formula & space group & functional & HSE06 volume at room temperature including vibrational effects [Å³/atom] & proportion of the positive thermal expansion contribution cancelled by negative-Grüneisen phonons at room temperature in HSE06 [%] & experimental value \\
\hline
FeB-type HfSi & Pnma & first-order quasi-harmonic phonons in HSE06 (with r2SCAN's k-mesh correction) & 17.13 & 0.00 & volume = 16.97 Å³/atom (diffraction) \\